DFT results

Compound & Symmetry & Case & Method & Result & observed \\
\hline
Ir5GaAl4 & P4/mmm & - & PET-OMat-S (machine-learned potential) & Hill-averaged shear modulus G_H 88.00 GPa; Hill Young's modulus E_H 233.4 GPa; elastic modulus C11 308.8 GPa; elastic modulus C12 178.6 GPa; elastic modulus C13 186.2 GPa; elastic modulus C33 294.9 GPa & - \\
hexagonal KBaSb & P-62m & - & N12 & elastic modulus C13 12.69 GPa; elastic modulus C33 40.47 GPa; elastic modulus C44 13.38 GPa; Poisson's ratio (Hill) 0.262; aggregate compressional wave velocity V_P 3.004 km/s; transverse elastic wave velocity in the polycrystal 1.707 km/s & - \\
monoclinic CuAg2NbS3Te & Cm & Cm configuration, 67% heteroatomic pairs & PET-MAD-S 1.6 (machine-learned potential) & cell volume per atom 26.6 Å³/atom & - \\
rhombohedral CoCrH6 & R-3 & - & DFT-PBEsol & maximum local spin moment 2.714 μB & - \\
rhombohedral Ir3PtMn & R3m & at 2.5 GPa & SevenNet-l3i5 (machine-learned potential) & cell volume per atom 13.9 Å³/atom & - \\
PtFe & R-3m & - & DFT (r2SCAN) & net magnetic moment μ 1.70 μB/atom & PtFe (P4/mmm): saturation moment per atom 1.7 μB (magnetization) \\
tetragonal Lu4CuIn3 & P4/mmm & biaxially strained by +0.8% in the (001) plane & DFT (r2SCAN) & mean biaxial stress (tension positive) 0.738 GPa & - \\
rhombohedral HfSn3S7Se & R3m & biaxially strained by -2.4% in the (0001) plane & TASK & calculated lowest direct band-gap energy E_dir 1.425 eV & - \\
HgZnSe2 & P1 & Cm order with 58% unlike pairs & DFT-PBEsol & cell volume per atom 25.5 Å³/atom & - \\
rhombohedral PtAgSn6 & R-3 & - & hybrid DFT (HSE06) & bulk modulus K 59 GPa & - \\
tetragonal BaAg2CuF8 & I-4 & - & hybrid DFT (HSE06) & maximum local spin moment 0.799 μB & - \\
trigonal SrMnSeO6 & P312 & - & evGW0@r²SCAN & calculated band gap E_g 3.49 eV & - \\
monoclinic Hf2Ti2Si3 & C2/m & - & DFT (r2SCAN) & average distance from the Si site to its 6 nearest neighbors 2.595 Å & - \\
tetragonal YCoRuGe2 & I-4m2 & - & DFT-PBEsol & enthalpy of formation -0.67 eV per atom & - \\
TiW4Se10 & P-3m1 & - & hybrid DFT (HSE06) & calculated band gap E_g 0.00 eV & - \\
SbAsSe & P4/nmm & - & DFT (r2SCAN) & min. optical phonon freq. at Γ (imag. as negative) -157.9 1/cm & - \\